DFT results

[DFT (LDA)] LiFeNbO4 [Imma], spins ferromagnetic: maximum spin magnetic moment on a single atom = 3.609 μ_B
[revTPSS] AgGaOTe [No. 160] (remark: doubtful): average Fermi velocity = 6.523 10⁵ m/s
[DFT-PBE] R8 Ge [R-3]: volume = 21.6 Å^3/atom [expt.: Ge (Fd-3m): volume 22.63 Å³/atom (298 K, diffraction)]
[RPBE] BaPtPb [No. 187] (remark: doubtful: it includes the strain energy of another functional's geometry): formation enthalpy = -0.53 eV atom⁻¹
[DFT-HSE06] Ba₂TiPbO₆ [No. 87], using the Ba₂ZrPbO₆ cell parameters: calculated bandgap energy = 2.22 eV
[DFT-r2SCAN] ZrC [No. 194], at 10 GPa: volume = 12.5 Å^3/atom [expt.: ZrC (Fm-3m) at ambient pressure: volume 12.98 Å³/atom (298 K, diffraction)]
[DFT-PBEsol] YBa₂NbO₆ [No. 123]: lowest q = 0 optical phonon frequency ν_opt (minus sign if imaginary) = -287.4 1/cm
[DFT-PBEsol] Li₄Sb₃Br₃ [No. 8]: mass density = 3.785 g cm⁻³, mean NN distance = 2.611 Å, a-axis length = 6.651 Å, unit-cell parameter b = 6.952 Å, cell length c = 12.30 Å, ∠(a, c) of the conventional cell = 102.4 °